Calculated properties

| compound | space group | measured | method | mean atomic volume [A^3/atom] |
|---|---|---|---|---|
| trigonal CuAsTe | P-3m1, No. 164 | - | PET-OMat-S (machine-learned potential) | 25.6 |
| rhombohedral LiInSe2 | R-3m, No. 166 | - | r²SCAN | 21.6 |
| monoclinic ordered SrLaAgSe2.5S0.5 | C2/m, No. 12 | - | GGA-PBEsol | 26.4 |
| cubic MgSnNi2 | Fm-3m, No. 225 | volume 14.17 Å³/atom (diffraction) | r²SCAN | 14.3 |
| tetragonal BaTeS2 | P4mm, No. 99 | - | HSE12s | 28.3 |
| orthorhombic YAgTe2 | P212121, No. 19 | - | HSE | 30.0 |
| tetragonal Ti2TaZrN4 | I4/mmm, No. 139 | - | MACE-MPA-0 (machine-learned potential) | 10.7 |
| trigonal ZrVS3Se | P3m1, No. 156 | - | rVV10 | 21.4 |